First-principles data

Calculations on Ba2TiSnO6 (space group Pmm2) (uniaxial strain ε = +0.8% along [001]) with PET-OMAD-S (machine-learned potential) yield a volume of 13.5 Å^3/atom. Calculations on rutile niobium dioxide with PET-OMAD-S (machine-learned potential) yield a volume of 11.7 Å^3/atom. Measurements on NbO2 (I41/a) find a volume of 11.68 Å³/atom (diffraction). Calculations on indium(I) iodide (InI) (space group Cmcm) with DFT (PBEsol) yield a volume of 34.7 Å^3/atom. Experimentally, it has a volume of 37.20 Å³/atom (diffraction). With SevenNet-0 (machine-learned potential), we obtain for cubic double perovskite BYNO (+1.5% (110) biaxial strain) a volume of 16.0 Å^3/atom. Measurements on unstrained Ba2YNbO6 (Fm-3m) find a volume of 14.99 Å³/atom (diffraction). With SevenNet-l3i5 (machine-learned potential), we obtain for NaHZnP2O7 (space group P-1) (uniaxial strain ε = -1.5% along [100]) a volume of 11.3 Å^3/atom. In the lab, unstrained NaHZnP2O7 (P-1) shows a volume of 10.75 Å³/atom (diffraction). Calculations on ZrSn3S8 (space group Pm) with rev-vdW-DF2 yield a volume of 23.1 Å^3/atom. With PET-MAD-S 1.6 (machine-learned potential), we obtain for PZO (PbZrO3) (space group P4mm) (-1% (001) biaxial strain) a volume of 14.5 Å^3/atom. When unstrained PbZrO3 (Pbam) is measured, the volume is 14.27 Å³/atom (100 K, diffraction). Calculations on Fe3NiN (space group Pm-3m) (uniaxial strain ε = +1.5% along [110]) with MACE-MPA-0 (machine-learned potential) yield a volume of 10.6 Å^3/atom. Calculations on Pb2FeBiO6 (space group Fm-3m) (at 4 gigapascals) with PET-OMat-S (machine-learned potential) yield a volume of 13.7 Å^3/atom. With DFT (PBE), we obtain for Mg3Zn2O5 (space group R-3m) (at 4 GPa) a volume of 9.6 Å^3/atom. With DFT (PBEsol), we obtain for Zr2NiZnGe2 (space group Immm) (-2.4% biaxial strain in the (010) plane) a volume of 15.6 Å^3/atom. With DFT (PBE), we obtain for potassium metaarsenate (KAsO3) (space group Fd-3m) (at 12 gigapascals) a volume of 11.8 Å^3/atom. In the lab, KAsO3 (P21/c) at ambient pressure shows a volume of 17.39 Å³/atom (300 K, diffraction). With DFT (PBEsol), we obtain for Ga3AlSb4 (space group Cc) a volume of 28.7 Å^3/atom. With DFT (PBEsol), we obtain for Y6GaAlN8 (space group P3m1) a volume of 15.4 Å^3/atom. Calculations on Ga4Al2N3As3 (space group P3m1) (-2% (0001) biaxial strain) with PET-MAD-S 1.6 (machine-learned potential) yield a volume of 15.9 Å^3/atom. Calculations on SiGe7 (space group Pmm2) (+1% biaxial strain in the (100) plane) with DFT (PBE) yield a volume of 23.9 Å^3/atom.